Calculated properties

With GGA-PBEsol, we obtain for SrCu2O3 in Pmmn (+1.6% biaxial strain in the (010) plane) a cell length a of 3.985 Å, a cell length b of 11.33 Å, a cell length c of 3.555 Å, a density of 5.437 g/cm3, a nearest-neighbor distance averaged over all atoms of 1.996 Å and a shortest center-to-vertex distance in the O coordination polyhedron of 1.871 Å.

With M11-L, we obtain for Y3NiAg2 in P4/mmm a D(E) averaged from about 0.2 eV below to about 0.2 eV above EF of 0.783 states/eV per atom.

With HSE06 hybrid DFT, we obtain for CsAlSe2 in C2/c a bulk modulus B of 13 GPa.

Calculations on trimanganese carbide in Pnma with SCAN (remark: doubtful: it includes the strain energy of another functional's geometry) yield an E_form of 0.17 eV per atom. In the lab, Mn3C (Pnma) shows a formation enthalpy of -3.6 kcal/mol (298 K).

With CAM-B3LYP, we obtain for monoclinic Ba2BiTaO6 ((010) biaxial strain, ε∥ = +3%, ε⊥ = 0) a calculated bandgap energy of 6.49 eV. Experiment gives Ba2BiTaO6 (R-3) a band gap of 3.2 eV (film, 40 nm, optical absorption).

With GGA-PBEsol, we obtain for In3Al2N2P3 in R3m an E_form of -0.25 eV per atom.

Calculations on ZnMn2SnO6 in R3 (spins ferromagnetic) with PBEsol+U yield a maximum spin magnetic moment on a single atom of 4.449 μB.

With TPSS, we obtain for SrBi2TiO6 in R3 a calculated bandgap energy of 3.00 eV.

With BEEF-vdW, we obtain for CdCu3O4 in Pm-3n a D(E) averaged from about 0.4 eV below to about 0.4 eV above EF of 0.416 states/eV per atom.

With r2SCAN meta-GGA, we obtain for Na2Sn3GeTe6 in C2/m a volume of 30.1 Å^3/atom.

With GGA-PBEsol, we obtain for Cd3HgS4 in Amm2 ((010) plane strained biaxially by -1.5%) an electron band mass of 0.10 m_0.

Calculations on CsRbLi2Te2 in P4mm with MACE-MPA-0 (machine-learned potential) yield a lowest zone-centre optic mode frequency (negative when imaginary) of 50.66 cm^-1.

Calculations on zinc diphosphide in Pna21 (pressurized to 5 GPa) with r2SCAN meta-GGA yield a direction-averaged hole mass mh (harmonic mean) of 0.392 m_0. Experimentally, ZnP2 (P21/c) at ambient pressure has a hole mass of 4.27 m_e (along a, exciton reflectivity and transmission spectra).

With MACE-MPA-0 (machine-learned potential), we obtain for B5PAs3Sb in R3m ((10-10) plane strained biaxially by +2%) a volume of 14.7 Å^3/atom.

Calculations on Mn3Co4Ga in I41/amd with r2SCAN meta-GGA yield a volume of 11.4 Å^3/atom.

Calculations on Sc5Ag4Sn in P4/mmm with MS2 yield a D(E) averaged from about 0.2 eV below to about 0.2 eV above EF of 0.793 states/eV per atom.

Calculations on La2PdPtAu2Al4 in Amm2 with r2SCAN meta-GGA yield an E_form of -0.94 eV per atom.

With PET-OMat-S+D3(BJ) (machine-learned potential), we obtain for Na2MnSnSe4 in I-4 (remark: doubtful: it relaxed to a cell whose proportions differ from the given one's by over 8%) an E_form of -0.71 eV per atom.

With GGA-PBEsol, we obtain for Rb2NaNF6 in Fm-3m a calculated bandgap energy of 2.88 eV.

Calculations on AlGaN2 in P3m1 (-1.2% uniaxial strain along [0001]) with HSE06@PBE yield a calculated bandgap energy of 4.31 eV.

Calculations on Co4PtAl5 in P4/mmm ((001) plane strained biaxially by -0.8%) with r2SCAN meta-GGA yield a volume of 11.8 Å^3/atom.

With GGA-PBEsol, we obtain for Sc2GeO5 in C2/c (-1% [010] uniaxial strain) (remark: without LO-TO splitting) an ω_max(Γ) of 830 cm^-1.

Calculations on HfNb2Pd15Si3 in Cmmm (+1.6% [010] uniaxial strain) with HSE06 hybrid DFT yield a D(E) averaged from about 0.4 eV below to about 0.4 eV above EF of 0.459 states/eV per atom.

With CHGNet 0.3.0 (machine-learned potential), we obtain for D019 Fe3Ga in P63/mmc (+3% biaxial strain in the (0001) plane, other dimensions held) a strain energy of 15.25 meV per atom and a direction-averaged in-plane stress σip (positive for tension) of 5.923 GPa.